Computed values

| formula | symmetry | system | functional | result | experiment |
|---|---|---|---|---|---|
| NbMo3 | Cmmm | - | PET-OMAD-S (machine-learned potential) | shear modulus (Hill average) 79.95 GPa; Young's modulus (Hill average) 215.0 GPa; Poisson's ratio (Hill average) 0.345; longitudinal speed of sound in a polycrystal 5.808 km/s; transverse speed of sound in a polycrystal 2.828 km/s; elastic Debye temperature 376.9 K | - |
| HfMoC | P3m1, #156 | - | PET-OMat-S (machine-learned potential) | shear modulus (Hill average) 82.67 GPa; Young's modulus (Hill average) 217.7 GPa; elastic constant C11 360.7 GPa; elastic constant C12 106.4 GPa; elastic constant C13 124.4 GPa; elastic constant C33 348.5 GPa | - |
| ScAl2In | P4/mmm | - | PET-OMAD-S (machine-learned potential) | shear modulus (Hill average) 47.21 GPa; Young's modulus (Hill average) 117.6 GPa; highest zone-centre vibration of the computed cell 298.0 cm⁻¹; energy of mixing from ScAl3 and ScIn3 in the Pm-3m structure 42.48 meV/atom; Poisson's ratio (Hill average) 0.245; longitudinal speed of sound in a polycrystal 5.406 km/s | - |
| B1 sodium fluoride | - | at 6 GPa | PET-OMAD-S (machine-learned potential) | shear modulus (Hill average) 40.32 GPa; Young's modulus (Hill average) 102.2 GPa; elastic constant C11 162.9 GPa; elastic constant C12 28.50 GPa; elastic constant C44 28.28 GPa; Poisson's ratio (Hill average) 0.268 | NaF (Fm-3m) at ambient pressure: shear modulus 30.7 GPa, Young's modulus 76 GPa, Poisson's ratio 0.24 (single crystal, 300 K, isotropic average of handbook single-crystal elastic constants); NaF (cubic, Fm-3m) at ambient pressure: C11 97 GPa (single crystal, 298 K); NaF (rock-salt, Fm-3m) at ambient pressure: C12 24.4 GPa; NaF (villiaumite, Fm-3m) at ambient pressure: C44 28 GPa (single crystal, 298 K) |
| ZrVC$_2$ | P4/mmm, #123 | - | PET-OMat-S (machine-learned potential) | shear modulus (Hill average) 163.8 GPa; Young's modulus (Hill average) 399.5 GPa; elastic constant C11 444.6 GPa; elastic constant C12 154.7 GPa; elastic constant C13 107.0 GPa; elastic constant C33 508.2 GPa | - |
| half-Heusler LiZnAs | F-43m | - | DFT (PBEsol) | shear modulus (Hill average) 43.90 GPa; Young's modulus (Hill average) 106.0 GPa; elastic constant C11 109.8 GPa; elastic constant C12 35.68 GPa; elastic constant C44 49.16 GPa; Poisson's ratio (Hill average) 0.207 | - |
| zinc blende beryllium sulfide | F$\bar{4}$3m, #216 | +0.5% uniaxial strain along [110] | DFT (PBEsol) | shear modulus (Hill average) 66.04 GPa; Young's modulus (Hill average) 161.3 GPa; energy relative to the unstrained cell 0.142 meV/atom; uniaxial stress, positive in tension 0.829 GPa; Poisson's ratio (Hill average) 0.222 | - |
| Mg$_3$PbSe$_4$ | P$\bar{4}$3m, #215 | - | PET-OMat-S+D3(BJ) (machine-learned potential) | shear modulus (Hill average) 2.53 GPa; Young's modulus (Hill average) 7.43 GPa; elastic constant C11 49.60 GPa; elastic constant C12 38.08 GPa; elastic constant C44 1.35 GPa; Poisson's ratio (Hill average) 0.470 | - |
| Ga$_2$PBi | I$\bar{4}$2d, #122 | - | DFT (PBEsol) | shear modulus (Hill average) 34.32 GPa; Young's modulus (Hill average) 86.26 GPa; elastic constant C11 92.29 GPa; elastic constant C12 41.37 GPa; elastic constant C13 43.84 GPa; elastic constant C33 88.99 GPa | - |
| wurtzite CdS | P63mc | - | DFT (PBEsol) | shear modulus (Hill average) 17.32 GPa; Young's modulus (Hill average) 47.51 GPa; elastic constant C11 86.01 GPa; elastic constant C12 52.70 GPa; elastic constant C13 45.39 GPa | shear modulus 15 GPa (hexagonal, 293 K, polycrystal average from single-crystal data), Young's modulus 45 GPa, C11 90.7 GPa, C12 54 GPa (greenockite, single crystal, 298 K), C13 51 GPa |
| TiWMoAl$_5$ | P4/mmm, #123 | - | PET-OMat-S (machine-learned potential) | shear modulus (Hill average) 49.56 GPa; Young's modulus (Hill average) 132.5 GPa; elastic constant C11 176.2 GPa; elastic constant C12 158.6 GPa; elastic constant C13 84.63 GPa; elastic constant C33 213.9 GPa | - |
| gallium arsenide | - | - | DFT (PBEsol) | shear modulus (Hill average) 43.06 GPa; Young's modulus (Hill average) 107.0 GPa; elastic constant C11 109.4 GPa; elastic constant C12 49.24 GPa; elastic constant C44 54.78 GPa | shear modulus 48.8 GPa (zincblende, isotropic polycrystal average), Young's modulus 120 GPa (zincblende), C11 118.8 GPa (single crystal, 293 K, ultrasonic), C12 53.7 GPa (at room temperature, on a single crystal), C44 59.4 GPa (zincblende, single crystal, pure) |
| MgZn3Se4 | P-43m | - | PET-OMAD-S (machine-learned potential) | shear modulus (Hill average) 23.46 GPa; Young's modulus (Hill average) 61.89 GPa; highest zone-centre vibration of the computed cell 296.2 cm⁻¹; energy of mixing from ZnSe and MgSe in the F-43m structure 11.89 meV/atom; Poisson's ratio (Hill average) 0.319; longitudinal speed of sound in a polycrystal 4.299 km/s | - |
| half-Heusler hafnium nickel tin | F$\bar{4}$3m, #216 | - | DFT (PBEsol) | shear modulus (Hill average) 84.59 GPa; Young's modulus (Hill average) 211.5 GPa; elastic constant C11 265.9 GPa; elastic constant C12 78.45 GPa; elastic constant C44 79.01 GPa; Poisson's ratio (Hill average) 0.250 | shear modulus 65.9 GPa (half-Heusler, isotropic polycrystal, printed as c44, RUS), Young's modulus 161.1 GPa (half-Heusler, polycrystal, RUS), Poisson's ratio 0.223 (half-Heusler, polycrystal, RUS) |
| reidite (zirconium silicate) | - | - | DFT (PBEsol) | shear modulus (Hill average) 110.0 GPa; Young's modulus (Hill average) 286.9 GPa; elastic constant C11 436.9 GPa; elastic constant C12 193.3 GPa; elastic constant C13 153.8 GPa | ZrSiO4 (phase not stated): shear modulus 109 GPa (isotropic average); ZrSiO4 (zircon, I41/amd): Young's modulus 165 GPa (ceramic, 298 K) |
| ordered Cd$_{0.5}$Hg$_{0.5}$S | P3m1, #156 | - | DFT (PBEsol) | shear modulus (Hill average) 16.45 GPa; Young's modulus (Hill average) 45.25 GPa; elastic constant C11 84.74 GPa; elastic constant C12 52.94 GPa; elastic constant C13 44.38 GPa | - |
| ordered Cs$_{0.25}$K$_{0.75}$Cl | Pm$\bar{3}$m, #221 | - | PET-OMAD-S (machine-learned potential) | shear modulus (Hill average) 8.67 GPa; Young's modulus (Hill average) 22.35 GPa; highest zone-centre vibration of the computed cell 167.4 cm⁻¹; energy of mixing from KCl and CsCl in the Fm-3m structure 32.57 meV/atom; Poisson's ratio (Hill average) 0.289; longitudinal speed of sound in a polycrystal 3.487 km/s | - |
| Ti$_2$CN | P4/mmm, #123 | - | PET-OMAD-S (machine-learned potential) | shear modulus (Hill average) 177.1 GPa; Young's modulus (Hill average) 432.7 GPa; highest zone-centre vibration of the computed cell 635.4 cm⁻¹; energy of mixing from TiC and TiN in the Fm-3m structure -48.22 meV/atom; Poisson's ratio (Hill average) 0.222; longitudinal speed of sound in a polycrystal 9.673 km/s | Ti2CN (alloy, Fm-3m): Young's modulus 430 GPa (sound velocity), Poisson's ratio 0.17 (sound velocity) |
| copper indium telluride | I$\bar{4}$2d, #122 | - | DFT (PBEsol) | shear modulus (Hill average) 20.82 GPa; Young's modulus (Hill average) 54.96 GPa; elastic constant C11 68.38 GPa; elastic constant C12 42.68 GPa; elastic constant C13 41.99 GPa; elastic constant C33 67.55 GPa | Young's modulus 64 GPa (chalcopyrite, ultrasound) |
| SrSi2 | P-3m1 | - | PET-OMat-S (machine-learned potential) | shear modulus (Hill average) 38.44 GPa; Young's modulus (Hill average) 93.06 GPa; elastic constant C11 115.9 GPa; elastic constant C12 41.43 GPa; elastic constant C13 23.91 GPa; elastic constant C33 83.01 GPa | - |
| SrAg | P4/mmm, #123 | - | PET-OMAD-S (machine-learned potential) | shear modulus (Hill average) 16.77 GPa; Young's modulus (Hill average) 42.60 GPa; highest zone-centre vibration of the computed cell 127.0 cm⁻¹; Poisson's ratio (Hill average) 0.270; longitudinal speed of sound in a polycrystal 3.050 km/s; transverse speed of sound in a polycrystal 1.712 km/s | - |
| M'-YTaO4 | P2/c | - | PET-OMAD-S (machine-learned potential) | shear modulus (Hill average) 71.02 GPa; Young's modulus (Hill average) 183.7 GPa; Poisson's ratio (Hill average) 0.293; longitudinal speed of sound in a polycrystal 5.640 km/s; transverse speed of sound in a polycrystal 3.050 km/s; elastic Debye temperature 441.4 K | YTaO4 (P2/c): Young's modulus 182 GPa (film, nanoindentation) |
| RbAgCl$_2$ | P4/mmm, #123 | - | DFT (PBEsol) | shear modulus (Hill average) 10.07 GPa; Young's modulus (Hill average) 26.99 GPa; highest zone-centre vibration of the computed cell 231.3 cm⁻¹; Poisson's ratio (Hill average) 0.341; longitudinal speed of sound in a polycrystal 3.206 km/s; transverse speed of sound in a polycrystal 1.576 km/s | - |
| CaWO4 | I41/amd | - | DFT (PBEsol) | shear modulus (Hill average) 27.01 GPa; Young's modulus (Hill average) 72.73 GPa; elastic constant C11 150.4 GPa; elastic constant C12 36.69 GPa; elastic constant C13 47.13 GPa | CaWO4 (I41/a): Young's modulus 96 GPa; CaWO4 (tetragonal, I41/a): shear modulus 37.23 GPa (293 K, Hill average of measured adiabatic single-crystal elastic constants) |
| InBPSb | R3m, #160 | - | PET-MAD-S 1.6 (machine-learned potential) | shear modulus (Hill average) 47.98 GPa; Young's modulus (Hill average) 119.2 GPa; elastic constant C11 142.2 GPa; elastic constant C12 41.83 GPa; elastic constant C13 36.33 GPa; elastic constant C33 183.8 GPa | - |
| IrNi | P-3m1 | - | PET-OMat-S (machine-learned potential) | shear modulus (Hill average) 108.2 GPa; Young's modulus (Hill average) 284.7 GPa; elastic constant C11 455.6 GPa; elastic constant C12 181.6 GPa; elastic constant C13 164.0 GPa; elastic constant C33 394.0 GPa | - |
| InAuPdSn | P3m1, #156 | - | PET-MAD-S 1.6 (machine-learned potential) | shear modulus (Hill average) 23.59 GPa; Young's modulus (Hill average) 65.06 GPa; elastic constant C11 113.6 GPa; elastic constant C12 96.47 GPa; elastic constant C13 56.93 GPa; elastic constant C33 157.3 GPa | - |
| B20 PtAl | P213 | - | PET-OMAD-S (machine-learned potential) | shear modulus (Hill average) 71.12 GPa; Young's modulus (Hill average) 188.9 GPa; elastic constant C11 286.9 GPa; elastic constant C12 131.5 GPa; elastic constant C44 67.06 GPa; Poisson's ratio (Hill average) 0.328 | - |
| β1-NiZn | - | - | PET-OMAD-S (machine-learned potential) | shear modulus (Hill average) 74.57 GPa; Young's modulus (Hill average) 193.8 GPa; elastic constant C11 252.7 GPa; elastic constant C12 95.47 GPa; elastic constant C13 137.9 GPa; elastic constant C33 199.4 GPa | - |
| CsK2P | Fm-3m | - | AM05 | shear modulus (Hill average) 8.88 GPa; Young's modulus (Hill average) 22.74 GPa; elastic constant C11 26.52 GPa; elastic constant C12 12.62 GPa; elastic constant C44 10.46 GPa | - |
| cesium silver bismuth bromide double perovskite | - | - | DFT (PBEsol) | shear modulus (Hill average) 9.59 GPa; Young's modulus (Hill average) 25.72 GPa; elastic constant C11 46.04 GPa; elastic constant C12 17.28 GPa; elastic constant C44 7.28 GPa | Young's modulus 22.6 GPa, C11 40.2 GPa (single crystal, 293 K, Brillouin light scattering), C12 17.6 GPa (by inelastic x-ray scattering, on a single crystal), C44 10.1 GPa (single crystal, 293 K, Brillouin light scattering) |
| KHgAs | P63/mmc | - | PET-OMAD-S (machine-learned potential) | shear modulus (Hill average) 17.38 GPa; Young's modulus (Hill average) 43.44 GPa; elastic constant C11 88.54 GPa; elastic constant C12 34.03 GPa; elastic constant C13 11.34 GPa; elastic constant C33 26.12 GPa | - |